Simulation summary

Formula & Symmetry & Case & Method & Remark & Result & observed \\
\hline
Cd1 Ge1 Mg1 O6 Si1 & R3 & under biaxial strain of -3% in the (0001) plane & r2SCAN & - & calculated band gap 4.18 eV & - \\
InGa3O6 (indium gallium oxide) & Cm & under 1.5 GPa pressure & LDA & - & mean electron effective mass 0.21 electron masses & - \\
NaLaBiI & P4/mmm & - & PET-OMat-S (machine-learned potential) & - & lowest optical phonon at the zone centre (negative if imaginary) 32.49 cm⁻¹ & - \\
wurtzite indium monoarsenide & P63mc & +2% [1-100] uniaxial strain & PBE & - & volume 29.9 Å³ per atom & unstrained InAs (F-43m): volume 27.79 Å³/atom (diffraction) \\
tin monocarbide & P63mc & - & LDA & - & hole mass (harmonic mean over directions) 0.249 m_e & - \\
B5 In2 P2 Sb5 & Cm & - & PBEsol & - & density of states within about 0.4 eV of the Fermi level 0.210 states/eV per atom & - \\
Al1 B5 N6 & R32 & -0.8% [11-20] uniaxial strain & PBE+D3(BJ) & - & mean transverse strain 0.139 % & - \\
titanium orthosilicate & C2 & +2% biaxial strain parallel to (001), zero out-of-plane strain & PBE & - & calculated band gap 3.69 eV & - \\
Cs2AgLaCl6 (cesium silver lanthanum chloride) & Fm-3m & - & PBE & - & formation energy -1.92 eV per atom & - \\
Ga2TeSe & - & sheet & LDA & doubtful & electron affinity 3.89 eV & - \\
omega-phase titanium & - & -0.5% [11-20] uniaxial strain & GFN1-xTB (tight binding) & - & energy relative to the unstrained cell 0.103 meV/atom; uniaxial stress, positive in tension -0.825 GPa & - \\
BaCaMn2O6 (barium calcium manganese oxide) & P4/mmm & - & WC & not the ground state; doubtful: it includes the strain energy of another functional's geometry & formation energy -2.41 eV per atom & - \\